Computed values

crystal & space group & case & measured & method & result \\
\hline
LGSe (LiGaSe$_2$) & P$\bar{4}$m2, #115 & - & LiGaSe2 (Pna21): volume = 22.98 Å³/atom (diffraction) & r2SCAN & mean atomic volume 23.0 Å³ per atom \\
Fr$_6$O$_2$IBr & P$\bar{6}$m2, #187 & - & - & PBEsol & effective mass of electrons 0.25 m₀ \\
TaRhAgCu & F-43m & on the lattice of TaRhCoCu & - & WC & density of states within about 0.2 eV of the Fermi energy 0.853 states/eV per atom; avg. Fermi velocity v$_F$ 2.804 10⁵ m/s \\
YPt$_3$P & P4mm, #99 & - & - & PBEsol & mean atomic volume 17.0 Å³ per atom \\
TiSiC2 & P-4m2 & -1% uniaxial strain along [001] & - & MACE-MPA-0 (machine-learned potential) & lowest zone-centre optic mode frequency (negative when imaginary) 122.0 cm^-1 \\
titanium ditelluride (TiTe$_2$) & Fd$\bar{3}$m, #227 & - & - & r2SCAN & density of states within about 0.4 eV of the Fermi energy 0.449 states/eV per atom \\
Sc2Hf2BiSb & I4mm & - & - & HSE06 & enthalpy of formation -0.61 eV per atom \\
RbMgAuSe$_2$ & Cmme, #67 & - & - & PBEsol & K$_0$ 22 GPa \\
In5As3SO2 & Pmm2 & -1.6% uniaxial strain along [100] & - & PBEsol & lowest zone-centre optic mode frequency (negative when imaginary) -32.54 cm^-1 \\
Mg$_3$ZnSe$_4$ & P$\bar{4}$3m, #215 & at 10 GPa & - & HSE06 & theoretical band gap E$_g$ 3.83 eV \\
Cs$_2$PbF$_6$ & P$\bar{3}$m1, #164 & at 3 GPa & - & r2SCAN & theoretical band gap E$_g$ 4.52 eV \\
Cs$_2$HgBr$_3$Cl & Cm, #8 & - & - & r²SCAN+SOC & enthalpy of formation -1.55 eV per atom \\